Simulation summary

* beta-beryllia, uniaxial [100] strain of -1%: MACE-MPA-0 (machine-learned potential) atomic volume 7 Å3/atom; vs measured: unstrained BeO (P42/mnm): volume = 6.97 Å³/atom (diffraction)
* C10H6N4O4 (space group Fmmm), at a pressure of 1 GPa: r2SCAN+D3(BJ) lowest q = 0 optical phonon frequency ν_opt (minus sign if imaginary) 89.28 cm⁻¹
* boron trioxide-I: WC calculated direct gap Eg,dir 6.618 eV
* Mg6SiGe3 (space group Immm): TASK near-Fermi-level density of states (DOS, window half-width ≈ 0.4 eV) 0.242 states/eV per atom